rhombohedral In3Ga5P2As6 (#160), under 1 GPa by MACE-MPA-0 (machine-learned potential) → volume 24.8 Å³/atom
tetragonal Pd3PtAg2Ga2 (#107) by r2SCAN+SOC → volume 15.2 Å³/atom
tetragonal MoAgZn2 (#123) by mBEEF → volume 15.1 Å³/atom
monoclinic ordered InAs0.75P0.25 (#8) by GFN1-xTB (tight binding) → volume 27.6 Å³/atom
triclinic bismuth thiobromide (#2) by rVV10 → volume 28.7 Å³/atom; vs experiment: BiSBr (Pnma): volume = 26.00 Å³/atom (diffraction)
cubic ordered NiGa0.5Al0.5 (#225) by rSCAN → volume 11.8 Å³/atom
monoclinic ScBiSb2Se2Te4 (#6) by HSE06+D3(BJ) → volume 28.6 Å³/atom
trigonal platinum ditelluride (#164) by PET-MAD-S 1.6 (machine-learned potential) → volume 26.5 Å³/atom; vs experiment: volume = 24.43 Å³/atom (diffraction)
Heusler NbCo2Al (Fm-3m), +0.8% biaxial strain in the (001) plane by r2SCAN → volume 13.2 Å³/atom
cubic TiNiAgAl (#216), under 8 GPa by HSE06 → volume 13.8 Å³/atom
monoclinic ordered InAs0.25P0.75 (#8) by r2SCAN → volume 26.4 Å³/atom
rhombohedral In2Al3P2Sb3 (#160) by CAM-B3LYP → volume 27.7 Å³/atom
orthorhombic BaAl2Te4 (#66) by PBEsol → volume 34.1 Å³/atom; vs experiment: BaAl2Te4 (P4/nbm): volume = 34.77 Å³/atom (diffraction)
tetragonal YMnRuSi2 (#119) by PBEsol (remark: doubtful: it relaxed to a cell whose proportions differ from the given one's by over 8%) → volume 15.8 Å³/atom
tetragonal titanium(IV) selenide (#141) by r2SCAN → volume 23.0 Å³/atom; vs experiment: TiSe2 (P-3m1): volume = 21.60 Å³/atom (diffraction)
monoclinic KSbS2 (#15) by PBEsol → volume 28.6 Å³/atom
monoclinic LaGa2AlSb4 (#12) by vdW-DF-C09 → volume 26.2 Å³/atom
SnGe5C2 (Cmm2), at 2 GPa by PET-OMat-S (machine-learned potential) → volume 18.2 Å³/atom
trigonal Ti2AgAl3 (#156) by HSE06 → volume 16.8 Å³/atom
tetragonal Bi3S3O2 (#139) by HSE06+D3(BJ) → volume 19.8 Å³/atom; vs experiment: volume = 20.31 Å³/atom (diffraction)
tetragonal La2Ru2GeSi (#99), under 4 GPa by LDA → volume 19.7 Å³/atom
A15 Ti3Hg (Pm-3n) by r2SCAN → volume 17.4 Å³/atom; vs experiment: volume = 17.44 Å³/atom (diffraction)
Cd4HgTe5 (Imm2) by PBEsol → volume 34.2 Å³/atom
tetragonal BaSr2SnO (#123) by SevenNet-0 (machine-learned potential) → volume 29.8 Å³/atom
cubic ScZrRuIr (#216) by AM05 → volume 16.5 Å³/atom
orthorhombic copper(I) chromite (#63), uniaxial strain ε = -1.5% along [100] by optPBE-vdW → volume 11.0 Å³/atom; vs experiment: unstrained CuCrO2 (R-3m): volume = 10.91 Å³/atom (diffraction)
BaMgAu (P4/nmm) by WC (remark: doubtful: it relaxed to a cell whose proportions differ from the given one's by over 8%) → volume 28.1 Å³/atom
monoclinic Zr2BiAsSe2 (#8) by PBEsol → volume 21.8 Å³/atom
orthorhombic YAuSSe (#35) by r2SCAN → volume 22.9 Å³/atom
orthorhombic NbTi3Si4 (#25) by PBEsol → volume 14.8 Å³/atom
Zn2TiSnO6 (R3) by r2SCAN → volume 10.9 Å³/atom
cubic YCu (#221) by PET-OMAD-S (machine-learned potential) → volume 20.1 Å³/atom